Calculated properties

With sX-LDA, we obtain for tetragonal Ti-W-Mn compound Ti5WMn4 (space group P4/mmm, #123) (pressure: 4 GPa) a computed band gap of 0.00 eV.

Calculations on Al3ScO6 (space group R-3) with hybrid DFT (HSE06) yield a computed band gap of 6.23 eV.

Calculations on Ca5S4Se (space group C2/m) (+1.5% shear strain between [001] and [010]) with hybrid DFT (HSE06) yield a computed band gap of 3.25 eV.

With HSE06+D3(BJ), we obtain for trigonal ordered CrS1.5Se0.5 (space group P3m1, #156) a computed band gap of 0.65 eV.

Calculations on tetragonal Cr-Ni-Ag compound Cr2NiAg (space group P4/mmm, #123) with HSE03 yield a computed band gap of 0.00 eV.

With hybrid DFT (HSE06), we obtain for tetragonal Ag-Al compound Ag5Al2 (space group I4/mmm, #139) (pressure: 7.5 GPa) a computed band gap of 0.00 eV.

Calculations on Cd4HgS4Te (space group Cm) (+0.8% biaxial strain in the (001) plane) with DFT (r2SCAN) yield a computed band gap of 0.57 eV.

With hybrid DFT (HSE06), we obtain for monoclinic Sc4GaSeS2 (space group P2/m, #10) a computed band gap of 0.00 eV.

With mBEEF, we obtain for orthorhombic francium bismuth antimonide Fr9Bi2Sb (space group Immm, #71) a computed band gap of 0.27 eV.

Measurements on unstrained TiO2 (phase not stated) find a band gap of 3.2 eV (pure). Calculations on ramsdellite-type titanium(IV) oxide (ε_biax = +2% in the (100) plane, all other strains zero) with GW (G0W0 from r2SCAN) yield a computed band gap of 4.02 eV.

Calculations on triclinic ordered Sc0.25Ga0.25Al0.5N (space group P1, #1) with DD-r2SCANH yield a computed band gap of 5.16 eV.

In the lab, unstrained Ag3AsO4 (P-43n) shows a band gap of 1.6 eV (powder). Calculations on Ag3AsO4 (space group R3c) (+1% uniaxial strain along [11-20]) with SCAN yield a computed band gap of 0.29 eV.

Calculations on Pt7Pd (space group Fm-3m) with optB86b-vdW yield a computed band gap of 0.00 eV.

Calculations on rhombohedral titanium ruthenium oxide TiRuO3 (space group R3c, #161) with DFT (r2SCAN) yield a computed band gap of 0.64 eV.

Calculations on monoclinic C8H18As2O4 (space group C2/m, #12) (pressure: 4 GPa) with HSE06+D3 yield a computed band gap of 5.28 eV.

Experiment gives K2Ti4O9 (C2/m) a band gap of 3.54 eV (optical absorption edge). With r2SCAN+D3(BJ), we obtain for monoclinic potassium tetratitanate (K2Ti4O9) (space group C2/m, #12) a computed band gap of 3.59 eV.

With DFT (r2SCAN), we obtain for tetragonal spinel ZnV2O4 (ε_biax = +3% in the (100) plane, all other strains zero) a computed band gap of 0.00 eV.

With hybrid DFT (HSE06), we obtain for tetragonal scandium zirconium nitride Sc4ZrN5 (space group I4/m, #87) a computed band gap of 0.00 eV.

In the lab, In0.5Ga0.5N (alloy, wurtzite, P63mc) shows a band gap of 1.75 eV (film, 295 K, optical absorption). With r2SCAN0, we obtain for rhombohedral ordered In0.5Ga0.5N (space group R-3m, #166) a computed band gap of 2.96 eV.

Calculations on V2ReS6 (space group Cm) with r2SCAN-L yield a computed band gap of 0.00 eV.

With DD-r2SCANH, we obtain for monoclinic barium aluminum oxide BaAl4O7 (space group C2/c, #15) (uniaxial strain ∥ [001]: +3.6%) a computed band gap of 7.50 eV.

With DD-RSH-CAM, we obtain for rhombohedral Li3WO3H3 (space group R3, #146) a computed band gap of 6.06 eV.

With vdW-DF-C09, we obtain for triclinic cesium lead oxide Cs2PbO2 (space group P-1, #2) a computed band gap of 1.82 eV.

Calculations on BeZnHg3Te5 (space group Pm) (-3% biaxial strain in the (001) plane) with hybrid DFT (HSE06) yield a computed band gap of 0.72 eV.

In the lab, Al2SiO5 (P-1) shows a band gap of 9.4 eV (kyanite, 300 K, normal-incidence specular reflectance). Calculations on kyanite (Al2SiO5) with r2SCAN+D4 yield a computed band gap of 6.64 eV.

With HSE06+D3(BJ), we obtain for orthorhombic C6H15Cl3CuN2O (space group Pna21, #33) (pressure: 1.5 GPa) a computed band gap of 3.26 eV.

With DFT (PBEsol), we obtain for tetragonal ruthenium iron zinc carbide RuFe2ZnC (space group P4/mmm, #123) a computed band gap of 0.00 eV.

In experiments on unstrained Ti (P63/mmc), the band gap is 0 eV (a metal, no gap). Calculations on α-titanium (space group P63/mmc, #194) (biaxially strained by -0.5% in the (11-20) plane) with LAK yield a computed band gap of 0.00 eV.

With RS-DDH, we obtain for RbBaRhF6 (space group F-43m) a computed band gap of 6.93 eV.

With hybrid DFT (HSE06), we obtain for V3S2Te4 (space group P3m1) (spins alternating (11-20) planes) a computed band gap of 0.00 eV.

With LAK, we obtain for rhombohedral Ba-Sr-Rh-Pb compound BaSrRhPb (space group R3m, #160) a computed band gap of 0.00 eV.

With PBEsol+DMFT, we obtain for cubic Mg-Ni-Ga compound MgNi2Ga (space group Fm-3m, #225) (in the MgPd2Ga lattice) a computed band gap of 0.00 eV.